Computed values

According to HSEsol, a (010) film of Hg3ZnS4 (about 8 Å thick (on the ordered crystal's own axes), with Se for the outermost S) has a calculated minimum direct energy gap of 1.760 eV.

At the GGA-PBEsol level, the (010) surface plane of orthorhombic Ba2SeTe in Pmmn (16.9 Å film) shows a calculated minimum direct energy gap of 1.487 eV.

According to HSE06, the (11-20) surface plane of rhombohedral In3Al2N4As in R3m (3.5 Å film) has a calculated minimum direct energy gap of 2.529 eV.

At the LDA level, monoclinic Hf2ZrS2Se4 in C2/m shows a calculated minimum direct energy gap of 0.630 eV.

According to GGA-PBEsol, the (010) surface plane of monoclinic Cd2Zn3Se2Te3 in Cm (6.4 Å film) has a calculated minimum direct energy gap of 1.652 eV.

According to LDA, the (100) surface plane of orthorhombic MgCd2Zn2S5 in Imm2 (7.9 Å film) has a calculated minimum direct energy gap of 2.083 eV.

According to LDA (VWN), a 2D sheet of trigonal HgBr2 in P-3m1 (1 layer) has a calculated minimum direct energy gap of 1.963 eV. Experiment gives bulk HgBr2 (Cmc21) an optical gap of 3.6 eV (from a Tauc plot, at an unstated temperature, by diffuse reflectance).

At the HSE06 level, a slab cut parallel to the (11-20) plane of In4P3As (about 10 Å thick ({110} on the underlying cubic axes)) shows a calculated minimum direct energy gap of 1.737 eV.

According to HISS, the (010) surface plane of orthorhombic Li5NBr2 in Immm (14.9 Å film) has a calculated minimum direct energy gap of 2.562 eV.

At the HSE12 level, orthorhombic Pb4S3Se in Pmmn shows a calculated minimum direct energy gap of 1.012 eV.

At the r²SCAN level, the (100) surface of CaAg2SnS4 in I-42m (12.2 Å film) shows a calculated minimum direct energy gap of 1.882 eV.

At the LDA level, a 2D sheet of monoclinic N2S3Cl2 in P21 (1 layer) shows a calculated minimum direct energy gap of 1.953 eV.

At the r²SCAN level, monoclinic LiCaGaN2 in P21/c shows a calculated minimum direct energy gap of 2.797 eV.

According to HISS+SOC, Sr2CeO4 in Pbam has a calculated minimum direct energy gap of 4.962 eV.

According to r2SCAN+D3(BJ)-ATM+SOC, K5AuI4 in I4/mmm has a calculated minimum direct energy gap of 3.316 eV.

According to HISS, orthorhombic InGaSe2 in Pmm2 has a calculated minimum direct energy gap of 1.822 eV and a m_h* (harmonic average over directions) of 0.351 mₑ.